Simulation summary

orthorhombic Bi2SeO6 in Ccce, orthorhombic / LDA / theoretical smallest direct gap 2.180 eV
orthorhombic Cu2SiS3 in Imm2, orthorhombic, -1.5% biaxial strain in the (010) plane / LDA / theoretical bandgap energy 0.24 eV; vs experiment: unstrained Cu2SiS3 (Cc): band gap = 2.56 eV (powder)
InGa2P2As in I-4m2 / LDA / theoretical bandgap energy 0.53 eV
tetragonal Ga4AlN5 in I-4m2, tetragonal / r²SCAN / mass per unit volume 5.584 g cm⁻³ / mean nearest-neighbour distance 1.931 angstrom / lattice parameter along the a axis 3.164 angstrom / c-axis lattice parameter 22.33 angstrom / average of the 4 shortest interatomic distances from the N site 1.937 angstrom
trigonal Ge4PbC3 in P3m1, trigonal / GFN1-xTB (tight binding) / lowest optical-branch frequency at the BZ center (negative for an imaginary mode) 46.87 1/cm
orthorhombic AgAlSeS in I212121, orthorhombic / PBEsol / atomic volume 22.3 Å³/atom
cubic CoNi3In4 in Im-3m, cubic / r²SCAN (remark: without LO-TO splitting) / highest optical phonon frequency at Γ 218 1/cm
MgSnSeO6 in P312 / SevenNet-0+D3(BJ) (machine-learned potential) / elastic stiffness coefficient c44 51.20 GPa / ν_VRH 0.288 / polycrystalline longitudinal sound velocity 6.345 km/s / S-wave velocity of the polycrystalline material 3.463 km/s / Debye characteristic temperature from elastic data 513.8 K
AlPbO3 in P-31m / HSE06 / theoretical bandgap energy 1.25 eV
trigonal TiSi3C4 in P3m1, trigonal / MS-B86bl / electron band mass 1.01 m₀
ZrMo in P4/nmm / HSE06 / theoretical bandgap energy 0.00 eV
orthorhombic Ta4GeSn3 in Cmmm, orthorhombic / HSE06 / theoretical bandgap energy 0.00 eV